DFT (r2SCAN) predicts that YRh2Si2 [I4/mmm] (at 4 GPa) has a DOS within ~0.2 eV of EF of 0.394 states/eV per atom.
DFT-PBEsol predicts that Sn2Pb3Si3 [P3m1] has a DOS within ~0.2 eV of EF of 0.423 states/eV per atom.
DFT (r2SCAN) predicts that HfTi2Si3 [Cmmm] (at 8 GPa) (remark: doubtful) has a DOS within ~0.2 eV of EF of 0.464 states/eV per atom.
Measurements on Ni2MnIn (Fm-3m) find an ordered moment of 3.7 μB (for Mn, 15 K, XMCD). WC gives Heusler Ni2MnIn a DOS within ~0.2 eV of EF of 0.666 states/eV per atom, an avg. Fermi velocity vF of 4.681 10⁵ m/s, a spin polarization near the Fermi level of -32.68 % and a largest atomic spin magnetic moment of 3.368 μB.
DFT-PBEsol gives Lu2CuS4 [I4/mmm] (on the lattice of Ce2CuS4) (remark: doubtful) a DOS within ~0.2 eV of EF of 0.170 states/eV per atom.
optB88-vdW gives PtNiAl2 [P4/mmm] (+1.12% shear strain between [010] and [001]) a DOS within ~0.2 eV of EF of 0.383 states/eV per atom, an avg. Fermi velocity vF of 7.648 10⁵ m/s, a strain energy of 0.465 meV atom⁻¹ and a shear stress σs of 1.006 GPa.
r2SCAN+rVV10 predicts that Ta5WN3 [Cm] has a DOS within ~0.2 eV of EF of 0.424 states/eV per atom.
DFT-PBE predicts that InCo2Sb [P-6m2] has a DOS within ~0.2 eV of EF of 0.812 states/eV per atom, an avg. Fermi velocity vF of 4.081 10⁵ m/s, a spin polarization near the Fermi level of -33.86 %, a largest atomic spin magnetic moment of 0.886 μB, a polarization-averaged intraband plasma energy of 5.368 eV and an intraband plasma frequency ωp (E ∥ ab) of 5.970 eV.
PW91 predicts that TiMoAl2 [P4/mmm] has a DOS within ~0.2 eV of EF of 0.768 states/eV per atom.
vdW-DF-cx predicts that NbMoN2 [P6_3/mmc] has a DOS within ~0.2 eV of EF of 0.350 states/eV per atom.
WC gives NbMoCN [P3m1] (+2.4% biaxial strain in the (0001) plane, other dimensions held) a DOS within ~0.2 eV of EF of 0.385 states/eV per atom.
DFT (r2SCAN) gives SrInMnO4 [I4mm] (remark: not the ground state) a DOS within ~0.2 eV of EF of 0.199 states/eV per atom, a spin polarization near the Fermi level of 72.09 % and a largest atomic spin magnetic moment of 3.570 μB.
DFT-PBE gives PdCuNiSn [F-43m] (at 2.5 GPa) a DOS within ~0.2 eV of EF of 0.511 states/eV per atom and an avg. Fermi velocity vF of 6.914 10⁵ m/s.
DFT-PBE gives WC [F-43m] a DOS within ~0.2 eV of EF of 0.522 states/eV per atom and an avg. Fermi velocity vF of 4.294 10⁵ m/s.
DFT-PBE predicts that rock-salt niobium carbide [Fm-3m] (-3% biaxial strain in the (111) plane) has a DOS within ~0.2 eV of EF of 0.360 states/eV per atom, an avg. Fermi velocity vF of 8.116 10⁵ m/s, a strain energy of 38.48 meV atom⁻¹ and a mean in-plane stress (negative in compression) of -19.09 GPa.
As measured, Ag (Fm-3m) has a shear modulus of 28 GPa (fcc), a Young's modulus of 82.7 GPa (fcc), a Poisson's ratio of 0.36 (polycrystal, 298 K) and a longitudinal speed of sound of 3.6 km/s (isotropic). DFT-PBEsol gives silver [Fm-3m] a DOS within ~0.2 eV of EF of 0.261 states/eV per atom, an avg. Fermi velocity vF of 14.21 10⁵ m/s, a shear modulus (VRH average) of 36.07 GPa, a Young's modulus E in the Hill approximation of 98.28 GPa, a νH of 0.362 and a longitudinal wave speed cL in a polycrystal of 3.939 km/s.